PET-OMAD-S (machine-learned potential) run on LiN3 (R-3m), +3.38% shear strain between [0001] and [1-100] finished: strain energy E_s = -0.631 meV per atom, shearing stress = -0.453 GPa
rVV10 run on VSn4Te10 (vanadium tin telluride) (P-3m1, No. 164), ε_[11-20] = -3%, uniaxial finished: density of states N(E) averaged over approximately E_F ± 0.4 eV = 0.750 states/eV per atom, DOS spin polarization near E_F = 20.51 %, highest spin magnetic moment among all atomic sites = 1.952 μ_B, strain energy E_s = 0.263 meV per atom, axial stress under uniaxial loading (tensile positive) = -0.130 GPa
r2SCAN meta-GGA run on ordered Cs3OCl0.5Br0.5 (Cmmm, No. 65) finished: calculated electronic band gap = 1.03 eV
WC run on CuAl2-type FeGe2, ε_[001] = -1.5%, uniaxial finished: calculated electronic band gap = 0.00 eV; vs experiment: unstrained FeGe2 (I4/mcm): band gap 0 eV (metallic, no gap)
PBE0-1/3 run on ordered Mg0.4Cd0.4Hg0.2Te (Cm, No. 8) finished: calculated electronic band gap = 2.81 eV
DFT (PBEsol) run on Ce-Sn compound CeSn (Cmcm, No. 63), keeping the CeGa lattice finished: magnetic moment = 0.20 Bohr magnetons per atom
r2SCAN meta-GGA run on Ag2 Cd1 S1 Sn1 Te3 (P1, No. 1) finished: volume per atom = 31.4 Å3/atom
r2SCAN meta-GGA run on PdPt2NiGe2 (P3m1), at 4.5 GPa finished: calculated electronic band gap = 0.00 eV
HSE06@PBE run on CsAlF4 (cesium aluminum fluoride) (P4/mmm, No. 123) finished: calculated electronic band gap = 9.45 eV
HSEsol run on Ba2YAgO4 (P4/mmm), at 5 GPa finished: calculated smallest valence-to-conduction band gap at the same k-point = 3.161 eV
r2SCAN meta-GGA run on Cd1 Pb5 S3 Se3 (P4/mmm, No. 123) (remark: doubtful) finished: average electronic part of the relative permittivity = 14.45, directionally averaged long-wavelength refractive index = 3.802
DFT-LDA run on NaCdF3 (Pm-3m) finished: average electron effective mass = 0.46 mₑ